Calculated properties

LuAlHfO5 in Amm2, at 2 GPa by optB88-vdW => volume per atom 13.2 Å³/atom
cubic Ag2O in Pn-3m by PBE+D3 => volume per atom 18.5 Å³/atom; vs experiment: volume = 17.98 Å³/atom (diffraction)
DyScTe2 in R-3m by DFT-PBEsol => volume per atom 26.7 Å³/atom
PdTe2 in Pa-3 by rev-vdW-DF2 => volume per atom 24.5 Å³/atom; vs experiment: PdTe2 (P-3m1): volume = 23.90 Å³/atom (113 K, diffraction)